Calculated properties

Compound  Symmetry  Case  Method  Remark  Result  observed
SnCuO₂  P4mm, no. 99  -2.4% (001) biaxial strain  PBE+D3(BJ)  doubtful  V/N 15.4 Å³/atom  -
TlInTe5  I-4  I-4 order with 100% unlike pairs  GGA-PBEsol  -  V/N 33.5 Å³/atom  -
CuFe  P-6m2  -  SevenNet-0 (machine-learned potential)  -  V/N 12.1 Å³/atom  -
ordered GaP₀.₂₅As₀.₇₅  P4̄3m, no. 215  -  r²SCAN  without LO-TO splitting  ω_max(Γ) 343 cm⁻¹  -
Ag₂TeO₃  C2/m, no. 12  under uniaxial strain of -1% in the [100] direction  GGA-PBE  -  electron band mass 0.86 m₀  -
HfZr3O8  I-42m  +1.5% uniaxial strain along [001]  GGA-PBE  -  a 5.104 Å; c 10.69 Å; volumetric mass density 6.916 g/cm³; ⟨dNN⟩ 2.066 Å; minimum first-shell coordination distance d_min of Hf 2.056 Å; distance from Hf to its farthest first-shell neighbor 2.056 Å  -
rutile GeO₂  P4₂/mnm, no. 136  under uniaxial strain of -2% in the [100] direction  GGA-PBEsol  -  lowest ω_opt(Γ) (< 0 if imaginary) 155.7 cm⁻¹; ε∞ (isotropic average) 4.398; n_avg (long-wavelength limit, mean over directions) 2.097  unstrained GeO2 (P42/mnm): electronic permittivity 4.1 (in the basal plane); unstrained GeO2 (crystalline, 6-coordinated Ge, P42/mnm): refractive index 2.016 (at 589 nm, mean over crystal directions if anisotropic)
cubic TiSrO₃  Pm3̄m, no. 221  -3% (111) biaxial strain  r²SCAN  -  V/N 11.4 Å³/atom  unstrained TiSrO3 (Pm-3m): volume 11.85 Å³/atom (diffraction)
Ir₂VRuSi₈  P2/m, no. 10  at 2.5 gigapascals  GGA-PBE  -  density of electronic states g(E) within roughly 0.4 eV on either side of the Fermi level 0.496 states/eV per atom  -
NbW2Mo  Cmm2  -3% biaxial strain in the (010) plane  PET-MAD-S 1.6 (machine-learned potential)  -  V/N 15.8 Å³/atom  -
HgPbSTe  R3m, no. 160  -  MACE-MPA-0 (machine-learned potential)  -  lowest ω_opt(Γ) (< 0 if imaginary) 10.17 cm⁻¹  -
Zn₅V₄  I4/mmm, no. 139  biaxially strained by +1.6% in the (001) plane, cell otherwise fixed  GGA-PBEsol  -  density of electronic states g(E) within roughly 0.2 eV on either side of the Fermi level 0.696 states/eV per atom; ΔE vs. the undeformed cell 5.109 meV atom⁻¹; average in-plane normal stress (+ tensile, − compressive) 4.301 GPa  -